crystal	space group	case	theory	remark	calculated E_gap [eV]	observed
CaBe2N2	I4/mcm	-	HSE06 hybrid DFT	-	3.7	-
Zr3SnO8	P-43m, cubic	-	an optimally tuned hybrid with spin-orbit coupling	-	6.2	-
LiNb8O10	I41/amd	-	r2SCANh	-	0.0	-
Pr2PdGa7	P-4m2, tetragonal	-	GGA-PBEsol	4f levels left out	0.0	-
cubic PTO	-	-	HSE06 hybrid DFT	-	2.7	-
MgGa2SiN4	Pmn21, orthorhombic	-	r2SCAN meta-GGA	-	3.6	-
YPtAl	Pnma, orthorhombic	-	r2SCAN meta-GGA	-	0.0	-
BeZnGe2As4	I-42m, tetragonal	-	HSE06 hybrid DFT	-	0.5	-
orthorhombic perovskite lanthanum gallate	-	-	HSE06 hybrid DFT	-	5.4	band gap 4.4 eV (orthorhombic perovskite)
CsCr2Te4	P2/m, monoclinic	-	r2SCAN meta-GGA	-	0.0	-
RbLuZnSe3	Cmcm	-	r2SCANh	-	3.2	-
BeRh2O4	Pnma, orthorhombic	-	HSE06 hybrid DFT	-	2.9	-
Al5As3S3	Cm, monoclinic	-	r2SCAN meta-GGA	-	2.0	-
Rb2O2	Immm	-	an optimally tuned hybrid with spin-orbit coupling	-	5.4	-
zincblende manganese(II) sulfide	-	-	HSE06 hybrid DFT	-	3.3	-
Sr2FeTaO6	P21/c, monoclinic	-	r2SCAN meta-GGA	-	1.9	Sr2FeTaO6 (alloy, Pnma): band gap 2.08 eV (nanostructure, diffuse reflectance)
Ag2SbTe	P-6m2, hexagonal	-	r2SCAN+rVV10	-	0.0	-
RbCu2TaS4	Ama2	-	HSE06 hybrid DFT	-	3.2	-
HfIrSn	P-62m	-	r2SCAN meta-GGA	-	0.0	-
MgNi3Si2	Imma, orthorhombic	-	r2SCAN meta-GGA	-	0.0	-
GdVO4	I41/amd	-	HSE06 hybrid DFT	-	4.5	-
ZnAlPS	R3m, rhombohedral	-	HSEsol	-	2.9	-
chalcopyrite Ga0.5Al0.5As	-	-	evGW0	-	2.4	-
SrZnOTe	P63mc	start: r²SCAN	GW (G0W0 from r2SCAN)	-	3.4	-